When Ga3Ni12Ru (space group P4/mmm, #123) is calculated with r2SCAN meta-GGA, the lattice parameter a is 3.560 Å, the unit-cell parameter c is 14.12 Å, the mass density is 9.415 g cm⁻³ and the average distance from each atom to its closest neighbor is 2.494 Å.
We ran r2SCAN meta-GGA on Mg3CdTi4N8 (space group P1) and found that its V/N is 12.8 Å3/atom.
We ran PET-OMAD-S (machine-learned potential) on Al7Ti3 (space group C2/m, #12) ((001) plane strained biaxially by -3.6%) and found that its E_strain is 30.82 meV atom⁻¹ and its mean in-plane normal stress in the tension-positive convention is -9.483 GPa.
When Sn2MoHfS8 (space group C2/m, #12) is calculated with PET-OMAD-S (machine-learned potential), the V/N is 22.3 Å3/atom.
We ran DFT (PBEsol) on bismuth iridate (space group Fd-3m, #227) ((111) plane strained biaxially by -1.5%) and found that its DOS near E_F (about ±0.4 eV) is 0.332 states/eV per atom, its E_strain is 6.366 meV atom⁻¹ and its mean in-plane normal stress in the tension-positive convention is -5.320 GPa.
When ZnMgRb2F6 (space group Fm-3m, #225) is calculated with TASK (remark: doubtful), the hole effective mass m_h* harmonically averaged over directions is 5.207 m0.
We ran DFT-LDA on MnLaGe (space group P4/nmm, #129) and found that its calculated bandgap is 0.00 eV.
We ran DFT (PBEsol) on Co4Rh5Zn (space group P4/mmm) (+2% uniaxial strain along [100], other dimensions held) (remark: doubtful) and found that its E_strain is 4.862 meV atom⁻¹.
When Ni3Co3FeMn (space group Cccm, #66) ((001) plane strained biaxially by -2%) is calculated with r2SCAN meta-GGA, the lattice parameter a is 6.753 Å, the b-axis length is 7.080 Å, the unit-cell parameter c is 7.377 Å, the mass density is 8.732 g cm⁻³, the average distance from each atom to its closest neighbor is 2.433 Å and the minimum distance from Fe to its nearest neighbors is 2.446 Å.
When Ru2Ge3 (space group R-3c, #167) ((10-10) plane strained biaxially by -0.5%) is calculated with GLLB-SC, the calculated minimum direct energy gap is 0.322 eV. Experiment gives unstrained Ru2Ge3 (tetragonal (high-temperature), P-4c2) a band gap of 0.34 eV (high-temperature phase, from resistivity, resistivity vs temperature).
We ran DFT (PBEsol) on PbPd5P (space group P4/mmm, #123) (remark: doubtful: two programs disagree under PBEsol) and found that its refractive index at a wavelength of 193 nm is 1.457.
When InCu2RhSc4 (space group R-3m, #166) is calculated with r2SCAN meta-GGA, the lattice parameter a is 4.698 Å, the unit-cell parameter c is 23.03 Å, the mass density is 5.937 g cm⁻³, the average distance from each atom to its closest neighbor is 2.772 Å, the minimum distance from Rh to its nearest neighbors is 2.667 Å and the distance from Rh to its farthest first-shell neighbor is 2.830 Å.
When Y5O7 (space group C2/m, #12) ([010] axis strained uniaxially by +1.5%) is calculated with HSE06 hybrid DFT, the V/N is 13.7 Å3/atom.
When NaRb3S2 (space group P-4m2, #115) is calculated with r2SCAN meta-GGA, the mass density is 2.673 g cm⁻³, the average distance from each atom to its closest neighbor is 3.238 Å, the lattice parameter a is 5.328 Å, the unit-cell parameter c is 7.516 Å and the Rb-site bond distance averaged over the first neighbor shell is 3.525 Å.
When GaAl3B2N6 (space group P3m1) (at 10 GPa) is calculated with DFT (PBEsol), the hole effective mass m_h* harmonically averaged over directions is 0.860 m0.
We ran HSE06@PBE on HgK4P2 (space group R-3m, #166) ((11-20) in-plane biaxial strain of +1%, no out-of-plane cell relaxation) and found that its calculated minimum direct energy gap is 1.587 eV.
We ran HSE06 hybrid DFT on GaAl3Ru4Mn4Nb4 (space group P-43m, #215) and found that its net magnetic moment μ is 0.25 μ_B/atom.
We ran r2SCAN meta-GGA on NaBaCdSb (space group P4/nmm) (remark: doubtful) and found that its DOS near E_F (about ±0.2 eV) is 0.377 states/eV per atom.
When Pb5In7 (space group Pmm2, #25) ((001) plane strained biaxially by +2.25%) is calculated with SOGGA11, the DOS near E_F (about ±0.4 eV) is 0.505 states/eV per atom.
We ran r2SCAN meta-GGA on Pb5SnSe5Te (space group P3m1, #156) (remark: doubtful) and found that its hole effective mass m_h* harmonically averaged over directions is 0.123 m0.
We ran PET-MAD-S 1.6 (machine-learned potential) on ZrNbHg6 (space group Amm2) and found that its formation enthalpy is 0.08 eV/atom.
We ran r²SCAN+D3(BJ) on C2H8ClN5O (space group P-1, #2) ([001] axis strained uniaxially by -3%) and found that its V/N is 9.4 Å3/atom. Experiment gives unstrained C2H8ClN5O (P-1) a volume of 9.67 Å³/atom (120 K, diffraction).
When GaCo2Ir2Cr2Si (space group P-4m2, #115) is calculated with DFT-LDA (remark: doubtful), the magnetocrystalline anisotropy energy E_MCA (positive favors an easy axis) is 0.057 meV atom⁻¹ and the MAE density (easy axis if positive) is 0.764 MJ/m³.
We ran r2SCAN meta-GGA on Zn2RhMgO6 (space group R3, #146) (at 5 GPa) and found that its lattice parameter a is 5.093 Å, its unit-cell parameter c is 13.39 Å, its mass density is 5.862 g cm⁻³, its average distance from each atom to its closest neighbor is 1.939 Å and its Rh-site bond length averaged over the 6 nearest neighbours is 1.926 Å.
We ran BEEF-vdW on La2Mg (space group I4/mmm, #139) (at 4.5 GPa) and found that its V/N is 29.6 Å3/atom.
When TaGe (space group P213) is calculated with DFT (PBEsol), the DOS near E_F (about ±0.2 eV) is 0.322 states/eV per atom.
We ran SevenNet-0 (machine-learned potential) on Al2CoW2Nb (space group Pmma, #51) (remark: doubtful: it relaxed to a cell whose proportions differ from the given one's by over 8%) and found that its Hill shear modulus is 49.32 GPa, its polycrystalline Young's modulus (Hill) is 137.1 GPa, its ν_VRH is 0.390, its longitudinal sound velocity v_l (polycrystalline) is 5.093 km/s, its isotropic aggregate V_S is 2.163 km/s and its Debye temperature from elastic constants is 294.8 K.
We ran PET-MAD-S 1.6 (machine-learned potential) on Co4Ru5 (space group I4/mmm) (+2% uniaxial strain along [110]) and found that its E_strain is 4.324 meV atom⁻¹ and its uniaxial tensile stress (negative in compression) is 5.832 GPa.
We ran r2SCAN meta-GGA on MgBeZn3Se5 (space group Imm2) and found that its formation enthalpy is -0.96 eV/atom.
We ran OFR2 on Fe4O5 (space group Cmcm) (remark: not the ground state) and found that its calculated bandgap is 0.00 eV.
When YLu3O6 (space group R-3, #148) is calculated with HSE06 hybrid DFT, the calculated bandgap is 5.47 eV.
We ran DFT (PBEsol) on RbNdS2 (space group R-3m) (+4.5% shear strain between [0001] and [11-20]) and found that its average distance from each atom to its closest neighbor is 2.898 Å, its minimum distance from Nd to its nearest neighbors is 2.787 Å and its distance from Nd to its farthest first-shell neighbor is 2.819 Å.